First-principles data

We ran M06-SX on trigonal Eu2H3F (space group P-3m1) and found that its magnetic moment per atom is 2.3 Bohr magnetons per atom.
When orthorhombic CsAuMnTe2 (space group Cmme) (spins up-up-down) is calculated with r²SCAN, the magnetic moment per atom is 0.3 Bohr magnetons per atom.
When PtNi3O6 (space group R3) is calculated with PBEsol+SOC (remark: not the ground state), the magnetic moment per atom is 0.4 Bohr magnetons per atom.
When MnB (Cmcm) is measured, the saturation moment per atom is 0.77 μB (10 K, vibrating-sample magnetometry). We ran r²SCAN on MnB (space group Cmcm) and found that its magnetic moment per atom is 1.0 Bohr magnetons per atom.
When rhombohedral MgVBr6 (space group R-3) (+3% biaxial strain in the (0001) plane) is calculated with PBEsol+SOC, the magnetic moment per atom is 0.1 Bohr magnetons per atom.
When Fe4Sb5O13 (space group P-1) is calculated with vdW-DF2 (remark: not the ground state), the magnetic moment per atom is 0.9 Bohr magnetons per atom.
We ran r²SCAN+D3(BJ) on monoclinic V2SnPt2S10 (space group Cm) (on the lattice of V2SnPt2Se10) and found that its magnetic moment per atom is 0.1 Bohr magnetons per atom.
We ran HSE on monoclinic MnFe3B4 (space group Cm) and found that its magnetic moment per atom is 1.2 Bohr magnetons per atom.
We ran BLYP on tetragonal Cs2MnCl5Br (space group I4mm) (spins up-up-down) and found that its magnetic moment per atom is 0.1 Bohr magnetons per atom.
We ran AM05 on tetragonal Fe6GaIn (space group P4/mmm) and found that its magnetic moment per atom is 1.7 Bohr magnetons per atom.
When rhombohedral CrHgO2 (space group R-3m) (spins up-up-down-down) is calculated with DFT-LDA, the magnetic moment per atom is 0.0 Bohr magnetons per atom.
We ran r²SCAN+rVV10 on trigonal TiNiCl6 (space group P-31m) and found that its magnetic moment per atom is 0.2 Bohr magnetons per atom.
When Cr2Co3Ir3 (space group Fmmm) (+2.25% uniaxial strain along [100]) is calculated with GGA-PBEsol (remark: doubtful), the magnetic moment per atom is 0.1 Bohr magnetons per atom.
When trigonal MnRe2O8 (space group P-3m1) (+1.5% biaxial strain in the (0001) plane, other dimensions held) is calculated with rVV10 (remark: not the ground state), the magnetic moment per atom is 0.5 Bohr magnetons per atom.
When tetragonal Sc4ZrFe5 (space group P4/mmm) (at 2 GPa) is calculated with HSEsol, the magnetic moment per atom is 0.7 Bohr magnetons per atom.
When monoclinic H4CrO2Cl2 (space group C2/m) (spins up-up-down) is calculated with DFT-LDA, the magnetic moment per atom is 0.1 Bohr magnetons per atom.
We ran r²SCAN on tetragonal NpGe3 (space group P4/mmm) and found that its magnetic moment per atom is 0.0 Bohr magnetons per atom.
When V4O9 (space group Pnma) (+1.5% uniaxial strain along [010]) is calculated with rev-vdW-DF2, the magnetic moment per atom is 0.1 Bohr magnetons per atom.
When tetragonal Fe2NiB2 (space group P4/mbm) is calculated with PBEsol+SOC, the magnetic moment per atom is 0.6 Bohr magnetons per atom.
When orthorhombic Mn2IrO4 (space group Cmmm) is calculated with v2-sregTM, the magnetic moment per atom is 1.3 Bohr magnetons per atom.
We ran r²SCAN+rVV10 on trigonal IrCo2 (space group P-3m1) and found that its magnetic moment per atom is 0.0 Bohr magnetons per atom.
We ran PBEsol+SOC on rhombohedral BaFeSb2O6 (space group R3) and found that its magnetic moment per atom is 0.4 Bohr magnetons per atom.
When monoclinic Fe2Co2Pd5Au3 (space group Cm) is calculated with r²SCAN, the magnetic moment per atom is 1.0 Bohr magnetons per atom.
When tetragonal SrMn3O4 (space group P4/mmm) (on the lattice of SrCu3O4) is calculated with GGA-PBEsol (remark: doubtful), the magnetic moment per atom is 1.3 Bohr magnetons per atom.
When orthorhombic Y2CrTeO8 (space group Cmmm) is calculated with HSE, the magnetic moment per atom is 0.2 Bohr magnetons per atom.
We ran HSE on rhombohedral Mn2CrTiS6 (space group R3) (remark: not the ground state) and found that its magnetic moment per atom is 1.2 Bohr magnetons per atom.
When tetragonal Mn3Fe3Pt2Ni2 (space group P4mm) is calculated with HSE03, the magnetic moment per atom is 2.3 Bohr magnetons per atom.
When cubic Pb2CuWO6 (space group Fm-3m) is calculated with GGA-PBEsol, the magnetic moment per atom is 0.1 Bohr magnetons per atom.
We ran r²SCAN+rVV10 on rhombohedral HfTi2Cr2N5 (space group R3m) (+0.8% biaxial strain in the (0001) plane) and found that its magnetic moment per atom is 0.5 Bohr magnetons per atom.
We ran GGA-PBEsol on tetragonal Mn14FeCo (space group P4/mmm) and found that its magnetic moment per atom is 0.0 Bohr magnetons per atom.
We ran r²SCAN on tetragonal Co3PtNi2 (space group I41/amd) (+2.4% biaxial strain in the (001) plane) and found that its magnetic moment per atom is 1.3 Bohr magnetons per atom.
When tetragonal Gd3S2F4 (space group I4/mmm) (+3% uniaxial strain along [001], other dimensions held) is calculated with GGA-PBEsol, the magnetic moment per atom is 2.3 Bohr magnetons per atom.